First-principles data

Experimentally, unstrained C (Fd-3m) has a volume of 5.67 Å³/atom (diffraction).
Q: What does DFT (PBE) give for cubic diamond (carbon) ((111)-plane biaxial strain: -1.5%)?
A: The atomic volume is 6 Å3/atom.

Task: estimate the PET-OMAD-S (machine-learned potential) result for ordered ZnSi0.25Ge0.75N2 (space group #1) (-2.4% uniaxial deformation along [010]).
Answer: atomic volume 11 Å3/atom

Task: estimate the MACE-MPA-0 (machine-learned potential) result for SnPb2Se3 (space group #139) (P = 1 GPa).
Answer: atomic volume 29 Å3/atom

Task: estimate the rev-vdW-DF2 result for Zr3Si3C4Ge2 (space group #156).
Answer: atomic volume 16 Å3/atom

Q: What does PBE+D3(BJ) give for SnTiSe4 (space group #156) ((0001)-plane biaxial strain: +1%)?
A: The atomic volume is 24 Å3/atom.

Task: estimate the PBE+U result for FeCuK3O4 (space group #63).
Answer: atomic volume 18 Å3/atom

Q: What does DFT (r2SCAN) give for Pb3Zn (space group #139)?
A: The atomic volume is 28 Å3/atom.

Q: What does DFT (PBEsol) give for AlInCdO4 (space group #160) ((11-20)-plane biaxial strain: -0.8%)?
A: The atomic volume is 12 Å3/atom.

Task: estimate the DFT (PBEsol) result for ordered Hf0.25Zr0.75O2 (space group #6).
Answer: atomic volume 12 Å3/atom

Task: estimate the PET-OMAD-S+D3(BJ) (machine-learned potential) result for PbYPI2 (space group #187) (P = 6 GPa).
Answer: atomic volume 31 Å3/atom

Task: estimate the DFT (PBE) result for NbTaCaO6 (space group #216).
Answer: atomic volume 14 Å3/atom

Q: What does PET-OMAD-S+D3(BJ) (machine-learned potential) give for ZnBeO2 (space group #156) (-1.5% uniaxial deformation along [1-100])?
A: The atomic volume is 9 Å3/atom.

Task: estimate the PET-OMAD-S (machine-learned potential) result for PbCsClBr2 (space group #123).
Answer: atomic volume 39 Å3/atom

In experiments on unstrained MoPt2Si3 (Pmc21), the volume is 14.57 Å³/atom (293 K, diffraction).
Task: estimate the PET-OMat-S (machine-learned potential) result for MoPt2Si3 (space group Pmc21) (+1% uniaxial strain along [100]).
Answer: atomic volume 15 Å3/atom

Experiment gives WSe2 (P63/mmc) a volume of 20.26 Å³/atom (diffraction).
Task: estimate the DFT (PBEsol) result for WSe2 (tungsten diselenide) (space group #136).
Answer: atomic volume 21 Å3/atom

Task: estimate the DFT (LDA) result for Na2Cl3 (space group #167).
Answer: atomic volume 22 Å3/atom